Computed values

B27 titanium monosilicide, (001) in-plane biaxial strain of +1.2% by r²SCAN => energy relative to the unstrained structure 3.981 meV per atom, mean biaxial stress (tension positive) 3.810 GPa
copper(II) oxide (#131), P = 8 GPa by RPBE => calculated electronic band gap 0.00 eV
Ta5NbRu6 (#12), P = 2 GPa by r²SCAN => volume per atom 15.7 Å³ per atom
ScHf2Nb (#25) by r²SCAN => formation energy from the elements 0.08 eV per atom
LaSn2Pb (#123) by DFT-LDA => density of states N(E) averaged over approximately E_F ± 0.2 eV 0.665 states/eV per atom
CsRbSn2Br6 (#123), (100) in-plane biaxial strain of +1% by GGA-PBE => mean biaxial stress (tension positive) 0.454 GPa
CoNiSi4 (#123) by DFT-LDA => density of states N(E) averaged over approximately E_F ± 0.2 eV 0.187 states/eV per atom
BaSnHf2O6 (Amm2), +0.5% uniaxial strain along [100] by MACE-MPA-0+D3(BJ) (machine-learned potential) => energy relative to the unstrained structure 0.285 meV per atom, uniaxial tensile stress (negative in compression) 1.256 GPa
NaBiZr2O6 (P4mm) by r²SCAN => effective mass of electrons 1.00 m₀
cubic perovskite caesium cadmium fluoride, +3.6% uniaxial strain parallel to [001] by GGA-PBE => volume per atom 19.2 Å³ per atom
hexagonal gallium(III) phosphide by CHGNet 0.3.0 (machine-learned potential) (remark: without LO-TO splitting) => top zone-centre optical mode 229 cm^-1; vs measured: GaP (zincblende, F-43m): highest zone-centre phonon 365 cm⁻¹ (quoted experimental phonon frequency)
Mn2SeTe (#160), in the ferromagnetic phase by DFT-LDA (remark: doubtful) => density of states N(E) averaged over approximately E_F ± 0.4 eV 0.551 states/eV per atom, electron spin polarization in an energy window around E_F -36.65 %
monoclinic ZrO2 (P21/c), -1.5% biaxial strain in the (001) plane by GGA-PBE => calculated minimum direct band gap 3.774 eV; vs measured: unstrained ZrO2 (monoclinic, P21/c): smallest direct gap 5.3 eV (electron energy loss spectroscopy)
SnPbGe2 (P-4m2), +1.5% uniaxial strain along [100] by PBE+D3(BJ) => density of states N(E) averaged over approximately E_F ± 0.2 eV 0.135 states/eV per atom
TiCrWN3 (#156), P = 6 GPa by LAK => density of states N(E) averaged over approximately E_F ± 0.2 eV 0.352 states/eV per atom, electron spin polarization in an energy window around E_F -33.99 %, largest local spin magnetic moment μ_spin 2.464 μ_B
Sc2Ge2Se5, 2D form, isotropic in-plane strain of +2% by HSE => ionization potential (IP) 6.01 eV